DFT results

formula & space group & case & functional & remark & result & experiment \\
\hline
CdTiTeO6 & P312 & (11-20) surface, 5.2 Å film & HSE06 hybrid DFT & - & ionization potential 8.6 eV & - \\
Zn2CoHf6 & P-62m & Nb replacing Hf (NbHf) (13-fold site), 8.33% Nb & BLYP & - & density of states within about 0.4 eV of the Fermi level 1.107 states/eV per atom & - \\
BaTiO3 & Amm2 & - & r2SCAN meta-GGA & - & computed widest gap near the Fermi level 2.658 eV; computed gap between filled and empty levels 2.658 eV & BaTiO3 (perovskite, P4mm): band gap 3.3 eV (approximate) \\
ordered Ta0.375Nb0.625 & P4/mmm & neutral vacant Ta site (VTa) (site 2 of 2), 32-atom cell & DFT (PBEsol) & - & density of states within about 0.4 eV of the Fermi level 1.340 states/eV per atom & - \\
In2AlPdRh2Zr3 & Amm2 & - & DFT (PBEsol) & - & formation energy -0.7 eV/atom & - \\
MoSi7C8 & I-4m2 & B replacing Si (BSi) (site 1 of 2), 1 in 14 & r2SCAN meta-GGA & - & density of states within about 0.4 eV of the Fermi level 0.086 states/eV per atom; spin polarisation near the Fermi level 93.28 %; net spin moment of the cell 3 μB; largest spin moment on one atom 0.835 μB & - \\
GaCu2RuSc4 & R-3m & neutral Ga on the Sc site (GaSc) (next to 4 Cu, 1 Ga, 3 Ru and 6 Sc), 32-atom cell & r²SCAN+SOC & - & density of states within about 0.4 eV of the Fermi level 0.558 states/eV per atom & - \\
ZnGd2O4 & C2/m & Ag replacing Zn (AgZn), 1 in 4 & HSE06 hybrid DFT & - & substitution energy 3.4 eV & - \\
Zn4Pd2Pt3 & P-3m1 & (10-11)-oriented surface, 10.1 Å film & DFT-LDA & doubtful: it includes the strain energy of another functional's geometry & surface energy 1.8 J/m2 & - \\
BiLa3Se2 & P-3m1 & - & r2SCAN meta-GGA & - & lattice constant a 4.464 Å; lattice constant c 10.83 Å & - \\
ZrInAgTe3 & P21/m & (010)-oriented surface, 4.1 Å film & HISS & - & computed band gap 1.8 eV & - \\
RhGa4 & P-421c & (001) surface, 9.7 Å film & HSE12 & - & work function 4.4 eV & - \\
Co3Sr2O5 & Immm & - & DFT (PBEsol) & - & formation energy -1.6 eV/atom & - \\
Pd2PtLa2 & Immm & (001)-oriented surface, 4.0 Å film & r²SCAN+rVV10 & - & work function 2.5 eV & - \\
NiBa3O4 & R-3c & - & DFT (PBEsol) & - & computed band gap 0.6 eV & - \\
ordered Mg0.4Cd0.4Hg0.2Se0.2Te0.8 & Cm & - & HSE06 hybrid DFT & - & elastic Debye temperature 172.4 K & - \\
AlY & Cmcm & (001)-oriented surface, 6.6 Å film & HSE12+SOC & - & work function 3.5 eV & - \\
RhMoTaTi & F-43m & Mn replacing Mo (MnMo), 1 in 8 & HSE06 hybrid DFT & doubtful: it includes the strain energy of another functional's geometry & substitution energy 1.8 eV & - \\
Nb3Te2Se4 & P1 & - & r²SCAN+D3(BJ) & - & mean distance from Te to its 3 nearest neighbours 2.798 Å & - \\
Y3NiGa3Si2 & P-62m & - & PBEsol+DMFT & - & largest lasting moment of a d shell in the paramagnet 0.093 μB; largest instantaneous moment of a d shell 1.018 μB; mass enhancement of the quasiparticles 1.087 & - \\
hexagonal CdTe & - & - & HSEsol & - & computed band gap 1.6 eV & CdTe (wurtzite, P63mc): band gap 1.53 eV (nanostructure, micro-photoluminescence) \\
MoVP2 & P-3m1 & (10-10)-oriented surface, 8.1 Å film & AM05 & doubtful: it includes the strain energy of another functional's geometry & surface energy 2.0 J/m2 & - \\
W2Co & I4/mcm & (101) surface, 5.5 Å film & DFT (PBEsol) & - & work function 4.8 eV & - \\
Lu2Y2S3O4 & Amm2 & - & DFT (PBEsol) & - & hole mass (harmonic mean over directions) 0.847 m_e; energy of mixing from Y4S3O4 and Lu4S3O4 in the Amm2 structure -1.780 meV/atom & - \\
Ag3AuPt2 & P-3m1 & (0001)-oriented surface, 14.1 Å film & r2SCAN meta-GGA & - & mean distance to the nearest neighbour 2.818 Å; distance between the film's outermost nuclei 11.95 Å; shortest distance between two atoms 2.811 Å & - \\
ferroelectric TaLiO3 & R3c & - & r2SCAN meta-GGA & - & computed widest gap near the Fermi level 4.273 eV; computed gap between filled and empty levels 4.273 eV & band gap 4.7 eV \\
In2AlAsSb2 & I-4m2 & neutral In interstitial, 30-atom cell, from the pure elements & r²SCAN+rVV10 & - & formation energy 2.3 eV & - \\
RhWV2 & P4/mmm & (110)-oriented surface, 6.4 Å film & DFT-LDA & - & work function 4.7 eV & - \\
Mn3CoAl4 & P4/mmm & - & DFT-LDA & - & density of states within about 0.4 eV of the Fermi level 0.554 states/eV per atom; spin polarisation near the Fermi level -34.79 %; largest spin moment on one atom 2.698 μB & - \\
Ni2Zr3Ge4 & C2/m & (010) surface, 8.0 Å film & r2SCAN meta-GGA & - & computed band gap 0.0 eV & - \\
Mn2B & I4/mcm & Co replacing Mn (CoMn), 1 in 16 & DFT-LDA & doubtful: it includes the strain energy of another functional's geometry & substitution energy 0.5 eV & - \\
Hf5C3Sn2 & C2/m & neutral vacant Hf site (VHf) (site 3 of 3), 30-atom cell, from the pure elements & PET-OMAD-S (machine-learned potential) & - & formation energy 4.7 eV & - \\